DFT results

Task: estimate the DFT (r2SCAN) result for Pb9 Si5 Sn2 [R3m, no. 160].
Answer: V/N 28.5 A^3/atom

Q: What does DFT-PBEsol give for Al4 Ni1 Rh2 [R3̄m, no. 166]?
A: The V/N is 14.1 A^3/atom.

Q: What does r²SCAN+SOC give for Al1 Pb1 Ta4 [I422, no. 97]?
A: The V/N is 18.6 A^3/atom.

Task: estimate the DFT (r2SCAN) result for NaHg2InS4 [Cm].
Answer: V/N 26.4 A^3/atom

Task: estimate the DFT (r2SCAN) result for Be3 Mg1 Po4 [P4̄3m, no. 215].
Answer: V/N 28.1 A^3/atom

Q: What does r²SCAN+D3(BJ) give for C₂H₉N₅O₇ [P1̄, no. 2]?
A: The V/N is 8.2 A^3/atom.
When it is measured, the volume is 8.56 Å³/atom (173 K, diffraction).

Q: What does hybrid DFT (HSE06) give for AuNbN2 [R-3m]?
A: The V/N is 13.2 A^3/atom.

Q: What does PET-OMat-S (machine-learned potential) give for Al2 N5 Sc2 Y1 [C2/m, no. 12] (ε_biax = -0.5% in the (001) plane)?
A: The V/N is 10.9 A^3/atom.

Q: What does PET-OMat-S+D3(BJ) (machine-learned potential) give for O1 Zn1 (ε_biax = +2.4% in the (101̄0) plane)?
A: The V/N is 12.4 A^3/atom.
In the lab, unstrained O1 Zn1 (P63mc) shows a volume of 11.90 Å³/atom (298 K, diffraction).

Q: What does MACE-MPA-0 (machine-learned potential) give for chalcopyrite CdGeAs₂?
A: The V/N is 26.3 A^3/atom.

Task: estimate the PET-OMAD-S (machine-learned potential) result for Ge7 Si1 [Cm, no. 8] (uniaxially strained by +0.75% along [100]).
Answer: V/N 22.5 A^3/atom

Q: What does GFN1-xTB (tight binding) give for Pd1 Pt7 [Fm3̄m, no. 225]?
A: The V/N is 17.1 A^3/atom.

Q: What does rev-vdW-DF2 give for GeS [Imma] (at 1.5 GPa)?
A: The V/N is 24.9 A^3/atom.
Experimentally, GeS (Pnma) at ambient pressure has a volume of 20.54 Å³/atom (diffraction).

Task: estimate the PET-OMat-S (machine-learned potential) result for Co1 O1 Sc2 [R3̄m, no. 166] (uniaxially strained by -2% along [0001]).
Answer: V/N 14.3 A^3/atom

Q: What does DFT (r2SCAN) give for Ca1 Ga2 Rh3 [P6/mmm, no. 191]?
A: The V/N is 17.1 A^3/atom.

Task: estimate the DFT-PBEsol result for O7 P2 Si1 [P6₃/m, no. 176] (ε_biax = +2% in the (0001) plane).
Answer: V/N 12.1 A^3/atom
Experimentally, unstrained O7 P2 Si1 (P21/c) has a volume of 10.88 Å³/atom (diffraction).

Task: estimate the HSE12 result for TiTaIrNi5 [Pmm2] (-1% biaxial strain in the (010) plane).
Answer: V/N 12.0 A^3/atom

Q: What does DFT-PBEsol give for Mg1 Se2 Zn1 [P6̄m2, no. 187]?
A: The V/N is 23.2 A^3/atom.

Q: What does DFT-PBEsol give for As1 Rh4 Zn3 [I4/mmm, no. 139]?
A: The V/N is 13.3 A^3/atom.

Task: estimate the hybrid DFT (HSE06) result for Fe1 Li1 Nb1 Sn1 [F4̄3m, no. 216].
Answer: V/N 14.0 A^3/atom

Task: estimate the DFT-PBEsol result for CdAu2Ga [P63/mmc].
Answer: V/N 18.3 A^3/atom

Q: What does hybrid DFT (HSE06) give for Al8 Au1 Ga4 La2 Pt1 [I4/mmm, no. 139]?
A: The V/N is 19.2 A^3/atom.

Task: estimate the MACE-MPA-0 (machine-learned potential) result for Al2 Cu3 Zn1 [Imma, no. 74].
Answer: V/N 13.1 A^3/atom

Q: What does DFT-PBEsol give for In4 P1 Sb3 [R3m, no. 160] (uniaxially strained by -1.5% along [0001])?
A: The V/N is 32.0 A^3/atom.